First-principles data

compound  space group  method  elastic stiffness coefficient c33 [GPa]  elastic stiffness coefficient c44 [GPa]  elastic stiffness coefficient c66 [GPa]  experiment
C15 CaAl2  Fd-3m, No. 227  LAK  134  46.9  46.9  -
sulfate of potash (K2SO4)  Pnma, No. 62  vdW-DF-cx  53.4  13.3  19.3  -
2H-molybdenum(IV) selenide  -  vdW-DF-cx  52.5  19.2  71.2  C33 54.9 GPa (femtosecond pump-probe), C44 18.8 GPa (single crystal, micro-Brillouin light scattering), C66 71 GPa (single crystal, micro-Brillouin light scattering)
α-gallium(III) nitride  -  MS2  378  90.8  108  C33 398 GPa (wurtzite), C44 105 GPa (298 K), C66 122 GPa (wurtzite, Brillouin scattering)
magnetite (Fe3O4)  Fd-3m  RPBE  212  56.7  56.7  C44 95.5 GPa (magnetite, spinel, single crystal, 298 K)
zincochromite (zinc chromite)  -  HSE06  287  99.8  99.8  -
orthorhombic zinc monoantimonide  -  MS2  99.2  18.9  35.4  -
alpha-chromic oxide  -  GGA-PBEsol  352  153  83.1  C33 362 GPa (single crystal), C44 159 GPa (eskolaite, 298 K)
geikielite (magnesium metatitanate)  R-3, No. 148  SCAN  288  88.3  102  -
211 MAX phase vanadium aluminium carbide  -  revPBE  312  144  129  -
chalcopyrite copper gallium selenide  -  r²SCANh  98.7  44.9  44.9  -
hexagonal close-packed ruthenium metal  -  PBE+D3  690  200  208  C33 640.5 GPa, C44 181 GPa (hcp, 300 K), C66 187.4 GPa (hexagonal, single crystal, 298 K)
Mg2Pb  Fm-3m  revTPSS  67.6  27.5  27.5  C44 30.9 GPa
barite (barium sulphate)  -  GGA-PBEsol  107  2.0  21.0  -
B1 zirconium monocarbide  -  RPBE  438  150  150  C44 159.3 GPa (cubic, single crystal, 298 K)
thenardite-type cadmium orthosilicate  -  vdW-DF3-opt2  269  21.3  39.5  -
karrooite (magnesium dititanate)  Cmcm, No. 63  SCAN  271  82.9  56.1  -
forsterite (dimagnesium silicate)  Pnma, No. 62  revPBE+D3  316  79.8  68.1  -
clinopyroxene LiCrGe2O6  P21/c, No. 14  GGA-PBEsol  163  55.7  61.6  -
wurtzite AlN  P63mc  rev-vdW-DF2  361  113  125  C33 390 GPa, C44 120 GPa (wurtzite, 300 K), C66 135 GPa (wurtzite, 300 K, obtained as (C11-C12)/2)
wurtzite InN  P63mc  r²SCAN+rVV10  229  49.8  55.5  InN (P63mc): C33 265 GPa (film, grazing-incidence inelastic x-ray scattering), C44 55 GPa (film, grazing-incidence inelastic x-ray scattering), C66 58 GPa (film, grazing-incidence inelastic x-ray scattering)
Mn2SiO4  Pnma  optB88-vdW  237  40.8  30.0  -
permingeatite (Cu3SbSe4)  -  AM05  83.6  30.8  28.6  -
calcium tin oxide (CaSnO3)  Pnma, No. 62  AM05  245  71.9  90.5  -
NbSe3  P21/m  vdW-DF2  52.2  21.4  11.1  -
scheelite-type barium molybdate(VI)  I41/a, No. 88  rev-vdW-DF2  84.7  28.4  34.5  -
face-centered cubic nickel  -  LDA  350  159  159  C44 124.7 GPa (fcc)
alpha-silver gallate  -  LDA  489  18.4  84.5  -
α-BeH2  Ibam  revPBE+D3  99.9  34.8  30.8  -
LaCOB (Ca4LaO(BO3)3)  Cm, No. 8  PBE+D3  153  31.2  45.4  -
hexagonal rhenium diboride  P63/mmc, No. 194  GGA-PBE  1020  262  240  C33 1023 GPa (hexagonal ReB2 type, 295 K, resonant ultrasound spectroscopy), C44 269 GPa (hexagonal ReB2 type, 295 K, resonant ultrasound spectroscopy), C66 241 GPa (hexagonal ReB2 type, 295 K, resonant ultrasound spectroscopy)
neodymium orthophosphate (NdPO4)  P21/c, No. 14  HSEsol  210  60.4  56.7  -